{"compound": "IrNi8", "space_group": "#139", "method": "DFT-r2SCAN", "a-axis length [Å]": 7.483, "lattice constant c [Å]": 3.552}
{"compound": "chalcopyrite silver aluminum sulfide", "space_group": "#122", "system": "Pt-for-Ag substitution, substituted fraction x = 1/8", "method": "r2SCAN+rVV10", "net spin magnetic moment per cell [μB]": 1, "maximum site-projected spin moment [μB]": 0.521}
{"compound": "PbAt2", "space_group": "#186", "system": "isolated sheet, N = 2 layers", "method": "DFT-HSE06", "VBM depth below vacuum [eV]": 6.20}
{"compound": "barium copper sulfur fluoride", "system": "film with its surfaces parallel to the (100) planes, ca. 8 Å thick, outermost fluorine exchanged for bromine", "method": "DFT-HSE06", "calculated energy gap [eV]": 2.71}
{"compound": "zirconium trisulfide", "space_group": "#11", "system": "I-for-S substitution (site 2 of 3), substituted fraction x = 1/24", "method": "mBJ", "remark": "doubtful", "net spin magnetic moment per cell [μB]": 0.333, "maximum site-projected spin moment [μB]": 0.127}
{"compound": "Cd2Zn3S2Se3", "space_group": "Imm2", "method": "Stillinger-Weber (force field)", "V/N [Å3/atom]": 23.4}
{"compound": "Ti2TaCo3", "space_group": "#123", "system": "Nb-for-Ti substitution, substituted fraction x = 1/8", "method": "DFT-PBEsol", "a-axis length [Å]": 2.892, "lattice constant c [Å]": 9.348, "doped-site bond distance d_avg, averaged over the 8 nearest neighbours [Å]": 2.526, "ΔV/V (per-atom volumes) [%]": 1.003}
{"compound": "Rb2IrO2F4", "space_group": "#12", "method": "DFT-r2SCAN", "a-axis length [Å]": 10.21, "unit-cell edge length b [Å]": 6.038, "lattice constant c [Å]": 4.786}
{"compound": "(001)-oriented HfPtPd2 surface", "space_group": "#63", "system": "4.6 Å thick film", "method": "HSE12s", "remark": "doubtful", "work function Φ [eV]": 4.91}
{"compound": "MgVN2", "space_group": "R-3m", "method": "DFT-PBEsol", "ΔHf [eV per atom]": -1.08}
{"compound": "InGa3N4", "space_group": "#160", "system": "neutral vacancy on the Ga sublattice (site 1 of 3), periodic cell with 32 atoms", "method": "DFT-HSE06", "average displacement of first-nearest-neighbor atoms away from the defect site [Å]": 0.239, "greatest distance moved by any host atom [Å]": 0.243}
{"compound": "B3NPAs", "space_group": "Cm", "method": "PET-MAD-S 1.6 (machine-learned potential)", "bulk elastic modulus [GPa]": 173}
{"compound": "InAl3N4", "space_group": "R3m", "system": "(11-20) surface, 8.0 Å film", "method": "DFT (LDA)", "electron affinity [eV]": 4.24}
{"compound": "YRuRhSn", "space_group": "F-43m", "system": "(110) surface, 9.2 Å film", "method": "DFT (LDA)", "work function Φ [eV]": 3.76}
{"compound": "Si5C", "space_group": "#187", "method": "DFT-PBEsol", "density of states within about 0.4 eV of the Fermi energy [states/eV per atom]": 0.154}
{"compound": "FePdNi2N", "space_group": "#123", "system": "Zn-for-Fe substitution, substituted fraction x = 1/6", "method": "DFT-r2SCAN", "substitution energy [eV]": 0.16}
{"compound": "FeCo2Ni", "space_group": "P4/mmm", "system": "Ga substituting for Fe, 1 in 8", "method": "BEEF-vdW", "density of states within about 0.4 eV of the Fermi energy [states/eV per atom]": 0.951, "spin polarization near the Fermi level [%]": -53.97, "net spin magnetic moment per cell [μB]": 47.45, "maximum site-projected spin moment [μB]": 2.615}
{"compound": "(110)-oriented Hf5Fe4Zn surface", "space_group": "#123", "system": "8.8 Å thick film", "method": "DFT-PBEsol", "specific surface energy [J/m^2]": 2.24}
{"compound": "Nb5Cr", "space_group": "#65", "system": "Zr-for-Nb substitution (site 2 of 3), with 5% zirconium", "method": "DFT-HSE06", "remark": "doubtful: this method may have relaxed the cell to another structure than the given one", "density of states within about 0.4 eV of the Fermi energy [states/eV per atom]": 0.853}
{"compound": "gurimite (barium orthovanadate)", "system": "Mg-for-vanadium substitution, substituted fraction x = 1/4", "method": "DFT-r2SCAN", "net spin magnetic moment per cell [μB]": 3, "maximum site-projected spin moment [μB]": 0.792}
{"compound": "(100)-oriented LaRhNiSnSb surface", "space_group": "#129", "system": "6.6 Å thick film", "method": "DFT-PBEsol", "specific surface energy [J/m^2]": 1.27}
{"compound": "(100)-oriented Ca2Pd2Bi surface", "space_group": "#15", "system": "9.7 Å thick film", "method": "DFT-r2SCAN", "specific surface energy [J/m^2]": 0.80}
{"compound": "SrCuSeF", "space_group": "P4/nmm", "system": "(100) surface, 6.0 Å film", "method": "DFT-PBEsol", "calculated direct band gap [eV]": 0.901, "experiment": "SrCuSeF (P4/nmm): band gap 2.8 eV (film, UV-vis-NIR optical transmission)"}
{"compound": "Ir4Co", "system": "film with its surfaces parallel to the (0001) planes, roughly 11 Å in thickness, a {111} face of the cubic parent, outermost iridium substituted with platinum", "method": "MS1", "density of states within about 0.2 eV of the Fermi energy [states/eV per atom]": 0.957, "spin polarization near the Fermi level [%]": -7.83, "maximum site-projected spin moment [μB]": 1.284}
{"compound": "AuAg8", "space_group": "I4/mmm", "system": "(100) surface, 4.3 Å film", "method": "DFT-HSE06", "calculated energy gap [eV]": 0.00}
{"compound": "Ca3PdCu", "system": "film with its surfaces parallel to the (010) planes, ca. 8 Å thick, in the ordered crystal's own setting, outermost Ca sites occupied by Ba", "method": "DFT-r2SCAN", "work function Φ [eV]": 2.39}
{"compound": "FeB-type zirconium monogermanide", "method": "DFT (LDA)", "density of states within about 0.4 eV of the Fermi energy [states/eV per atom]": 0.322}
{"compound": "Nb3WSeTe7", "space_group": "#8", "method": "rVV10", "a-axis length [Å]": 6.351, "unit-cell edge length b [Å]": 3.667, "lattice constant c [Å]": 27.79}
{"compound": "FeCo3", "space_group": "I4/mmm", "system": "(100) surface, 8.7 Å film", "method": "DFT-PBEsol", "work function Φ [eV]": 4.68}
{"compound": "Mg3TiTa3N8", "space_group": "#166", "system": "neutral antisite Ta on the Mg sublattice, periodic cell with 30 atoms", "method": "vdW-DF2", "remark": "doubtful: the average over energy may be far from the value at the Fermi level itself, and can even change the other way", "density of states within about 0.4 eV of the Fermi energy [states/eV per atom]": 0.227}
{"compound": "Zn4SSe2Te", "space_group": "Amm2", "system": "In substituting for Zn (next to 2 Se and 2 Te), 1 in 16", "method": "DFT-HSE06", "remark": "doubtful: it includes the strain energy of another functional's geometry", "substitution energy [eV]": 1.92}
{"compound": "CsIF", "space_group": "#139", "method": "r2SCAN+D3(BJ)", "calculated direct band gap [eV]": 2.258}